Computed values

3R-tungsten(IV) sulfide, 2D sheet, 2 layers thick / SCAN (remark: doubtful) / E_vac − E_VBM: 5.44 eV [experiment: WS2 (R3m): ionisation energy 5.74 eV (film, 1 layer)]
orthorhombic niobium(IV) oxide (No. 70) / SCAN / computed E_g: 0.00 eV [experiment: NbO2 (I41/a): band gap 0.88 eV]